C12H14I6N2 (P-1): calculated and measured properties

Volume. Calculations give 15.13 Å³/atom with r²SCAN+rVV10. In the lab it is 16.00 Å³/atom (296 K, diffraction).